Computed values

r2SCAN run on V₃S₄ in P6₃/m, #176, uniaxial [11-20] strain of +0.8% finished: volume = 16.6 Å^3/atom; vs measured: unstrained V3S4 (P63/m): volume 16.89 Å³/atom (100 K, diffraction)
PET-OMat-S (machine-learned potential) run on TiVSi₄ in Amm2, #38, uniaxial [001] strain of -1.5% finished: volume = 13.6 Å^3/atom
MACE-MPA-0 (machine-learned potential) run on PbSi₃CGe₃ in R3m, #160, at a pressure of 3 GPa (remark: doubtful: it relaxed to a cell whose proportions differ from the given one's by over 8%) finished: volume = 19.5 Å^3/atom
GFN1-xTB (tight binding) run on B₂NAs in Cmm2, #35 finished: volume = 13.3 Å^3/atom
r2SCAN run on WMo₂N₃ in C2/m, #12, C2/m atomic arrangement with 33% mixed pairs finished: volume = 10.0 Å^3/atom
r2SCAN run on ZrSiC2 in P3m1 finished: volume = 13.3 Å^3/atom
PET-MAD-S 1.6 (machine-learned potential) run on Hf₂Ti₃N₅ in I4/mmm, #139, uniaxial [100] strain of +2.25% finished: volume = 10.6 Å^3/atom
PBEsol run on PdPt₃SiGe₃ in Pm, #6 finished: volume = 15.8 Å^3/atom
PBE run on Zn₂InAl₃O₈ in Cm, #8, uniaxial [100] strain of -1% finished: volume = 10.8 Å^3/atom
PBEsol run on Ti₃SeS₂ in Cm, #8 finished: volume = 15.0 Å^3/atom
PBEsol run on α-quartz SiO2 in P3221, -3% biaxial strain in the (0001) plane finished: volume = 12.2 Å^3/atom; vs measured: unstrained SiO2 (P3221): volume 12.54 Å³/atom (diffraction)
PBEsol run on Cd3Hg5S8 in P3m1 finished: volume = 25.3 Å^3/atom
PBEsol run on FeCoNi in P3m1, +2% uniaxial strain along [0001] finished: volume = 10.7 Å^3/atom
LDA run on CoCu3 in Pmmm finished: volume = 10.7 Å^3/atom
r2SCAN run on Al₄AsSb₃ in Cmmm, #65 finished: volume = 20.9 Å^3/atom
LDA run on Sr2NbRuO6 in P4/mcc finished: volume = 12.1 Å^3/atom